Computed values

YbTi2Al20 intermetallic (#227); r2SCAN; cell volume per atom 16.8 Å3/atom [experiment: volume 17.23 Å³/atom (298 K, diffraction)]
Sr6Pd5O15 (strontium palladium oxide) (#5); r2SCAN; cell volume per atom 13.8 Å3/atom
Ti6NiRh5 intermetallic (#71); r2SCAN; cell volume per atom 14.5 Å3/atom
CaVF6 (calcium vanadium fluoride) (#2); r2SCAN+U; cell volume per atom 15.0 Å3/atom
NiZr2Se4 (nickel zirconium selenide) (#8); r2SCAN; cell volume per atom 21.9 Å3/atom
Sr4BiSe2 (Cmcm); r2SCAN+rVV10; cell volume per atom 35.2 Å3/atom
CaCo2Ga3 intermetallic (#191); r2SCAN; cell volume per atom 15.9 Å3/atom
MnCuTeSe (#160); r2SCAN+rVV10; cell volume per atom 24.6 Å3/atom
C8H8AgF3N4O3S (P-1); r2SCAN+rVV10; cell volume per atom 10.2 Å3/atom
CsI2Br (#62); r2SCAN+rVV10; cell volume per atom 42.5 Å3/atom
TaFe4Al (F-43m); r2SCAN; cell volume per atom 12.9 Å3/atom
BaPbSe2 (barium lead selenide) (#25); r2SCAN+rVV10; cell volume per atom 32.9 Å3/atom
CaNiPdSi2 (calcium nickel palladium silicide) (#119); r2SCAN; cell volume per atom 16.3 Å3/atom
TiTaNiPt intermetallic (#99); r2SCAN; cell volume per atom 15.0 Å3/atom
VRuGa intermetallic (#107); r2SCAN; cell volume per atom 13.5 Å3/atom
Cu2U3S7 (copper uranium sulfide) (#173); r2SCAN; cell volume per atom 19.8 Å3/atom
ZrTi3N4 (zirconium titanium nitride) (#221); r2SCAN; cell volume per atom 10.2 Å3/atom
Hf4Co3Cu intermetallic (#25); r2SCAN; cell volume per atom 16.0 Å3/atom
Mg8Ru intermetallic (#139); r2SCAN; cell volume per atom 20.2 Å3/atom
Sc6Sb3AsSe2 (#12); r2SCAN; cell volume per atom 22.9 Å3/atom
TaVB4 (tantalum vanadium boride) (#191); r2SCAN; cell volume per atom 8.5 Å3/atom
Sr3Ca2YTe6 (strontium calcium yttrium telluride) (#12); r2SCAN+rVV10; cell volume per atom 33.6 Å3/atom
RbInAl2Cl8 (rubidium indium aluminum chloride) (#148); r2SCAN+rVV10; cell volume per atom 28.8 Å3/atom
Ga4Cr2O9 (P-3c1); r2SCAN+U; cell volume per atom 9.7 Å3/atom
YMg4Ir intermetallic (#51); r2SCAN; cell volume per atom 22.1 Å3/atom
NaGdPd2F8 (sodium gadolinium palladium fluoride) (#97); r2SCAN; cell volume per atom 13.5 Å3/atom
Sc4Au3Sn intermetallic (#166); r2SCAN; cell volume per atom 20.4 Å3/atom
SnKRbSe2S (#2); r2SCAN+rVV10; cell volume per atom 33.2 Å3/atom
ZnNb4C2As (#187); r2SCAN; cell volume per atom 14.4 Å3/atom
Ba5Eu intermetallic (#65); r2SCAN; cell volume per atom 63.0 Å3/atom
BaSrNi2As4 (barium strontium nickel arsenide) (#38); r2SCAN; cell volume per atom 20.8 Å3/atom
Zr2Cu2Ga intermetallic (#71); r2SCAN; cell volume per atom 16.8 Å3/atom